Simulation summary

When Be2GeSiN4 [I-4] is calculated with HSE06 hybrid DFT, the lattice thermal conductivity along a at 300 K by the Boltzmann equation in HSE06 is 92.21 W/(m K), the lattice thermal conductivity along b at 300 K by the Boltzmann equation in HSE06 is 92.21 W/(m K), the lattice thermal conductivity along c at 300 K by the Boltzmann equation in HSE06 is 112.39 W/(m K), the free path beyond which half of the heat is carried at 300 K by the Boltzmann equation in HSE06 is 257.5 nm, the mean lattice thermal conductivity with one isotope of each element at 300 K by the Boltzmann equation in HSE06 is 115.45 W/(m K) and the share of the heat-carrying phonons' scattering that is by four-phonon collisions at 300 K by the Boltzmann equation in HSE06 is 1.0 %.
When Cd4TeS3 [R3m] is calculated with HSE06 hybrid DFT, the lattice thermal conductivity along a at 300 K by the Boltzmann equation in HSE06 is 5.70 W/(m K), the lattice thermal conductivity along b at 300 K by the Boltzmann equation in HSE06 is 5.70 W/(m K), the lattice thermal conductivity along c at 300 K by the Boltzmann equation in HSE06 is 4.66 W/(m K), the free path beyond which half of the heat is carried at 300 K by the Boltzmann equation in HSE06 is 76.5 nm, the mean lattice thermal conductivity with one isotope of each element at 300 K by the Boltzmann equation in HSE06 is 5.50 W/(m K) and the share of the heat-carrying phonons' scattering that is by four-phonon collisions in HSE06 at 300 K is 26.4 %.
When monoclinic Hf2O(AsO4)2 [#12] is calculated with HSE06 hybrid DFT, the lattice thermal conductivity along a at 300 K by the Boltzmann equation in HSE06 is 4.15 W/(m K), the lattice thermal conductivity along b at 300 K by the Boltzmann equation in HSE06 is 7.33 W/(m K), the lattice thermal conductivity along c at 300 K by the Boltzmann equation in HSE06 is 3.22 W/(m K), the free path beyond which half of the heat is carried at 300 K by the Boltzmann equation in HSE06 is 42.3 nm, the mean lattice thermal conductivity with one isotope of each element at 300 K by the Boltzmann equation in HSE06 is 5.27 W/(m K) and the share of the heat-carrying phonons' scattering that is by four-phonon collisions at 300 K by the Boltzmann equation in HSE06 is 13.8 %.
We ran HSE06 hybrid DFT on monoclinic CaGa4O7 [#15] and found that its lattice thermal conductivity along a at 300 K by the Boltzmann equation in HSE06 is 7.21 W/(m K), its lattice thermal conductivity along b at 300 K by the Boltzmann equation in HSE06 is 7.12 W/(m K), its lattice thermal conductivity along c at 300 K by the Boltzmann equation in HSE06 is 10.66 W/(m K), its free path beyond which half of the heat is carried at 300 K by the Boltzmann equation in HSE06 is 48.4 nm, its mean lattice thermal conductivity with one isotope of each element at 300 K by the Boltzmann equation in HSE06 is 8.50 W/(m K) and its share of the heat-carrying phonons' scattering that is by four-phonon collisions at 300 K by the Boltzmann equation in HSE06 is 7.2 %.
When Al2Si2O7 [C2/c] is calculated with HSE06 hybrid DFT, the lattice thermal conductivity along a at 300 K by the Boltzmann equation in HSE06 is 21.43 W/(m K), the lattice thermal conductivity along b at 300 K by the Boltzmann equation in HSE06 is 20.17 W/(m K), the lattice thermal conductivity along c at 300 K by the Boltzmann equation in HSE06 is 23.62 W/(m K), the free path beyond which half of the heat is carried at 300 K by the Boltzmann equation in HSE06 is 141.9 nm, the mean lattice thermal conductivity with one isotope of each element at 300 K by the Boltzmann equation in HSE06 is 21.90 W/(m K) and the share of the heat-carrying phonons' scattering that is by four-phonon collisions at 300 K by the Boltzmann equation in HSE06 is 8.3 %.
When tetragonal HgBeS2 [#122] is calculated with HSE06 hybrid DFT, the lattice thermal conductivity along a at 300 K by the Boltzmann equation in HSE06 is 2.89 W/(m K), the lattice thermal conductivity along b at 300 K by the Boltzmann equation in HSE06 is 2.89 W/(m K), the lattice thermal conductivity along c at 300 K by the Boltzmann equation in HSE06 is 2.34 W/(m K), the free path beyond which half of the heat is carried at 300 K by the Boltzmann equation in HSE06 is 44.1 nm, the mean lattice thermal conductivity with one isotope of each element at 300 K by the Boltzmann equation in HSE06 is 2.72 W/(m K) and the share of the heat-carrying phonons' scattering that is by four-phonon collisions at 300 K by the Boltzmann equation in HSE06 is 20.1 %.
We ran HSE06 hybrid DFT on tetragonal RuIn3 [#136] and found that its lattice thermal conductivity along a at 300 K by the Boltzmann equation in HSE06 is 4.53 W/(m K), its lattice thermal conductivity along b at 300 K by the Boltzmann equation in HSE06 is 4.53 W/(m K), its lattice thermal conductivity along c at 300 K by the Boltzmann equation in HSE06 is 3.79 W/(m K), its free path beyond which half of the heat is carried at 300 K by the Boltzmann equation in HSE06 is 54.6 nm, its mean lattice thermal conductivity with one isotope of each element at 300 K by the Boltzmann equation in HSE06 is 4.30 W/(m K) and its share of the heat-carrying phonons' scattering that is by four-phonon collisions at 300 K by the Boltzmann equation in HSE06 is 4.7 %. Measurements on it find a thermal conductivity of 5.5 W/(m K) (300 K, less the electrons' part, lattice part) and a thermal conductivity of 2 W/(m K) (polycrystal, 290 K, steady state).
When rhombohedral Y6WO12 [#148] is calculated with HSE06 hybrid DFT, the lattice thermal conductivity along a at 300 K by the Boltzmann equation in HSE06 is 3.69 W/(m K), the lattice thermal conductivity along b at 300 K by the Boltzmann equation in HSE06 is 3.69 W/(m K), the lattice thermal conductivity along c at 300 K by the Boltzmann equation in HSE06 is 4.85 W/(m K), the free path beyond which half of the heat is carried at 300 K by the Boltzmann equation in HSE06 is 36.0 nm, the mean lattice thermal conductivity with one isotope of each element at 300 K by the Boltzmann equation in HSE06 is 4.08 W/(m K) and the share of the heat-carrying phonons' scattering that is by four-phonon collisions at 300 K by the Boltzmann equation in HSE06 is 11.8 %.
When orthorhombic Mg2GaSbN4 [#31] is calculated with HSE06 hybrid DFT, the lattice thermal conductivity along a at 300 K by the Boltzmann equation in HSE06 is 77.44 W/(m K), the lattice thermal conductivity along b at 300 K by the Boltzmann equation in HSE06 is 49.92 W/(m K), the lattice thermal conductivity along c at 300 K by the Boltzmann equation in HSE06 is 63.84 W/(m K), the free path beyond which half of the heat is carried at 300 K by the Boltzmann equation in HSE06 is 344.2 nm, the mean lattice thermal conductivity with one isotope of each element at 300 K by the Boltzmann equation in HSE06 is 66.79 W/(m K) and the share of the heat-carrying phonons' scattering that is by four-phonon collisions at 300 K by the Boltzmann equation in HSE06 is 2.4 %.
When orthorhombic CdSiAsP [#24] is calculated with HSE06 hybrid DFT, the lattice thermal conductivity along a at 300 K by the Boltzmann equation in HSE06 is 9.84 W/(m K), the lattice thermal conductivity along b at 300 K by the Boltzmann equation in HSE06 is 9.45 W/(m K), the lattice thermal conductivity along c at 300 K by the Boltzmann equation in HSE06 is 9.07 W/(m K), the free path beyond which half of the heat is carried at 300 K by the Boltzmann equation in HSE06 is 348.4 nm, the mean lattice thermal conductivity with one isotope of each element at 300 K by the Boltzmann equation in HSE06 is 9.61 W/(m K) and the share of the heat-carrying phonons' scattering that is by four-phonon collisions at 300 K by the Boltzmann equation in HSE06 is 10.5 %.
When chalcopyrite LiAlTe2 is calculated with HSE06 hybrid DFT, the lattice thermal conductivity along a at 300 K by the Boltzmann equation in HSE06 is 6.65 W/(m K), the lattice thermal conductivity along b at 300 K by the Boltzmann equation in HSE06 is 6.65 W/(m K), the lattice thermal conductivity along c at 300 K by the Boltzmann equation in HSE06 is 8.84 W/(m K), the free path beyond which half of the heat is carried at 300 K by the Boltzmann equation in HSE06 is 139.1 nm, the mean lattice thermal conductivity with one isotope of each element at 300 K by the Boltzmann equation in HSE06 is 7.66 W/(m K) and the share of the heat-carrying phonons' scattering that is by four-phonon collisions at 300 K by the Boltzmann equation in HSE06 is 14.5 %.
We ran HSE06 hybrid DFT on B4 MgO and found that its lattice thermal conductivity along a at 300 K by the Boltzmann equation in HSE06 is 101.22 W/(m K), its lattice thermal conductivity along b at 300 K by the Boltzmann equation in HSE06 is 101.22 W/(m K), its lattice thermal conductivity along c at 300 K by the Boltzmann equation in HSE06 is 123.38 W/(m K), its free path beyond which half of the heat is carried at 300 K by the Boltzmann equation in HSE06 is 63.6 nm, its mean lattice thermal conductivity with one isotope of each element at 300 K by the Boltzmann equation in HSE06 is 120.58 W/(m K) and its share of the heat-carrying phonons' scattering that is by four-phonon collisions at 300 K by the Boltzmann equation in HSE06 is 4.2 %. Measurements on MgO (Fm-3m) find a thermal conductivity of 60 W/(m K) (295 K) and a thermal conductivity of 42 W/(m K) (ceramic, 293 K, commercial material).
We ran HSE06 hybrid DFT on orthorhombic Bi2GeO5 [#36] and found that its lattice thermal conductivity along a at 300 K by the Boltzmann equation in HSE06 is 1.05 W/(m K), its lattice thermal conductivity along b at 300 K by the Boltzmann equation in HSE06 is 1.23 W/(m K), its lattice thermal conductivity along c at 300 K by the Boltzmann equation in HSE06 is 1.69 W/(m K), its free path beyond which half of the heat is carried at 300 K by the Boltzmann equation in HSE06 is 3.3 nm, its mean lattice thermal conductivity with one isotope of each element at 300 K by the Boltzmann equation in HSE06 is 1.33 W/(m K) and its share of the heat-carrying phonons' scattering that is by four-phonon collisions at 300 K by the Boltzmann equation in HSE06 is 20.5 %.
When CdNi2O4 [I41/amd] is calculated with HSE06 hybrid DFT (remark: without scattering by spins), the lattice thermal conductivity along a at 300 K by the Boltzmann equation in HSE06 is 13.91 W/(m K), the lattice thermal conductivity along b at 300 K by the Boltzmann equation in HSE06 is 13.91 W/(m K), the lattice thermal conductivity along c at 300 K by the Boltzmann equation in HSE06 is 7.41 W/(m K), the mean lattice thermal conductivity with one isotope of each element at 300 K by the Boltzmann equation in HSE06 is 12.04 W/(m K) and the lattice thermal conductivity in HSE06 at 300 K in the best direction is 13.91 W/(m K).
When trigonal NiTiTeO6 [#163] is calculated with HSE06 hybrid DFT (remark: without scattering by spins), the lattice thermal conductivity along a at 300 K by the Boltzmann equation in HSE06 is 6.40 W/(m K), the lattice thermal conductivity along b at 300 K by the Boltzmann equation in HSE06 is 6.40 W/(m K), the lattice thermal conductivity along c at 300 K by the Boltzmann equation in HSE06 is 5.12 W/(m K), the mean lattice thermal conductivity with one isotope of each element at 300 K by the Boltzmann equation in HSE06 is 6.04 W/(m K) and the lattice thermal conductivity in its best direction at 300 K by the Boltzmann equation in HSE06 is 6.40 W/(m K).
When Ga2SnTe [I-42d] is calculated with HSE06 hybrid DFT, the lattice thermal conductivity along a at 300 K by the Boltzmann equation in HSE06 is 8.69 W/(m K), the lattice thermal conductivity along b at 300 K by the Boltzmann equation in HSE06 is 8.69 W/(m K), the lattice thermal conductivity along c at 300 K by the Boltzmann equation in HSE06 is 7.68 W/(m K), the free path beyond which half of the heat is carried at 300 K by the Boltzmann equation in HSE06 is 186.9 nm, the mean lattice thermal conductivity with one isotope of each element at 300 K by the Boltzmann equation in HSE06 is 8.49 W/(m K) and the share of the heat-carrying phonons' scattering that is by four-phonon collisions at 300 K by the Boltzmann equation in HSE06 is 11.8 %.